| Formula | Symmetry | Case | Method | Remark | Result | experimental value |
|---|---|---|---|---|---|---|
| orthorhombic In₃Na₅O₄ | Pmm2, orthorhombic | - | GGA-PBE | - | volume 19 Å³ per atom | - |
| orthorhombic TiAlAs | Fdd2, orthorhombic | (001) in-plane biaxial strain of +1.2% | GGA-PBEsol | - | theoretical band gap 0.0 eV | - |
| cubic Y₂Mn₂O₇ | Fd3̄m, cubic | (110) in-plane biaxial strain of +1% | SevenNet-0 (machine-learned potential) | - | energy relative to the unstrained cell 2.326 meV/atom; mean in-plane stress, positive in tension 3.184 GPa | - |
| rhombohedral TiSiC₂ | R3m, rhombohedral | - | DFT-LDA | - | hole mass (harmonic mean over directions) 1.395 m_e | - |
| tetragonal YBaCuFeO₅ | P4mm, tetragonal | (001) in-plane biaxial strain of -1.5% | PET-OMat-S (machine-learned potential) | - | energy relative to the unstrained cell 5.544 meV/atom; mean in-plane stress, positive in tension -4.563 GPa | - |
| tetragonal Sr₂GaVN₄ | P4mm, tetragonal | - | PET-OMat-S (machine-learned potential) | - | lowest optical phonon at the zone centre (negative if imaginary) -217.6 cm⁻¹ | - |
| ZrSnSe₄ | - | two-dimensional (2D) nanosheet, uniaxial strain of +0.5% in the sheet plane, transverse to the shortest primitive vector | GGA-PBEsol | - | theoretical band gap 0.0 eV | - |
| CsPbI3 | P4/mbm | -3% biaxial strain in the (001) plane | PET-MAD-S 1.6 (machine-learned potential) | - | energy relative to the unstrained cell 9.615 meV/atom; mean in-plane stress, positive in tension -1.167 GPa | - |
| tetragonal Cs₂LiInCl₆ | P4/mmm, tetragonal | - | GGA-PBEsol | - | theoretical smallest direct gap 1.269 eV | - |
| tetragonal Cd₂SnZnO₄ | P4mm, tetragonal | - | r²SCAN+D3(BJ) | - | formation energy -1.1 eV per atom | - |
| low-temperature 2H-BaMnO₃ | - | +1% [0001] uniaxial strain | MACE-MPA-0 (machine-learned potential) | - | energy relative to the unstrained cell 0.959 meV/atom; uniaxial stress, positive in tension 2.101 GPa | - |
| sederholmite (NiSe) | - | - | AM05 | - | density of states within about 0.2 eV of the Fermi level 0.655 states/eV per atom; mean Fermi velocity 4.026 10⁵ m/s | - |
| orthorhombic VTaO₄ | Cmc2₁, orthorhombic | at 10 GPa | r2SCAN meta-GGA | - | largest spin moment on one atom 1.900 μB | - |
| hexagonal Y₂AlCoO₆ | P6̄m2, hexagonal | - | r2SCAN meta-GGA | not the ground state | net magnetic moment 0.4 μB per atom | - |
| ilmenite CdSnO₃ | - | +1.6% [0001] uniaxial strain | GGA-PBEsol | - | mean electron effective mass 0.16 electron masses | - |
| HfMoSe4 | P-3m1 | - | vdW-DF-C09 | doubtful: it includes the strain energy of another functional's geometry | formation energy -0.9 eV per atom | - |
| tetragonal TiSi₂C₃ | I4̄m2, tetragonal | (001) in-plane biaxial strain of +1% | GGA-PBE | - | theoretical band gap 0.9 eV | - |
| rhombohedral MgSnO₃ | R3m, rhombohedral | (0001) in-plane biaxial strain of -1% | rev-vdW-DF2 | - | lowest optical phonon at the zone centre (negative if imaginary) 31.38 cm⁻¹ | - |
| orthorhombic CsInCl₂ | Cmcm, orthorhombic | - | DFT-LDA | doubtful: it includes the strain energy of another functional's geometry | formation energy -1.5 eV per atom | - |
| Ru₂Hg₂O₇ pyrochlore | - | - | GGA-PBE | - | volume 12 Å³ per atom | volume = 12.06 Å³/atom (293 K, diffraction) |
| tetragonal ordered Na₀.₅Li₀.₅BO₂ | I4̄, tetragonal | at 1.5 GPa | GGA-PBE | - | lattice constant a 4.464 Å; lattice constant c 19.36 Å; density 2.983 g/cm³; mean distance to the nearest neighbour 1.652 Å; shortest distance from Na to its first shell of neighbours 2.176 Å; longest distance from Na to its first shell of neighbours 2.201 Å | - |
| orthorhombic NbWSi₄ | Amm2, orthorhombic | (010) in-plane biaxial strain of +2.4% | GGA-PBE | - | density of states within about 0.2 eV of the Fermi level 0.597 states/eV per atom; mean in-plane stress, positive in tension 5.721 GPa | - |
| rhombohedral CsNdTe₂ | R3̄m, rhombohedral | - | WC | not the ground state | net magnetic moment 0.8 μB per atom | - |
| monoclinic ordered ZnIn₀.₅Al₁.₅O₄ | Cm, monoclinic | - | PW91 | doubtful: it includes the strain energy of another functional's geometry | formation energy -2.3 eV per atom | - |
| GaNbS₂Se₂ | - | two-dimensional (2D) nanosheet | PBEsol+SOC | doubtful: the gap is so narrow that the bands may be crossed or inverted | theoretical band gap 0.1 eV | - |
| NaTaO3 | R-3 | - | GGA-PBEsol | - | density 6.482 g/cm³; mean distance to the nearest neighbour 2.011 Å; lattice constant a 5.337 Å; lattice constant c 15.70 Å; mean distance from the Na site to its 6 nearest neighbours 2.419 Å | NaTaO3 (Pnma): density = 7.127 g/cm³ (single crystal) |
| Zn4S2SeTe | Pmm2 | -2% biaxial strain in the (010) plane | GGA-PBEsol | - | longest distance from Se to its first shell of neighbours 2.431 Å; strain normal to the (010) plane 1.600 % | - |
| monoclinic B₃Al₃As₃Bi₂Sb | Cm, monoclinic | - | MACE-MPA-0 (machine-learned potential) | - | lowest optical phonon at the zone centre (negative if imaginary) 70.56 cm⁻¹ | - |
| hexagonal ordered Hg₀.₅Zn₀.₅S | P6₃mc, hexagonal | +2.4% [112̄0] uniaxial strain | GGA-PBEsol | - | energy relative to the unstrained cell 2.267 meV/atom; uniaxial stress, positive in tension 1.372 GPa | - |
| SnGe | F-43m | - | DFT-LDA | doubtful | density of states within about 0.2 eV of the Fermi level 0.045 states/eV per atom | - |
| Na2Hf3Cl8 | R3m | - | WC | - | theoretical band gap 0.3 eV | - |
| monoclinic PdNi₃GeSi₃ | Pm, monoclinic | at 16 GPa | GGA-PBEsol | - | density of states within about 0.2 eV of the Fermi level 0.294 states/eV per atom | - |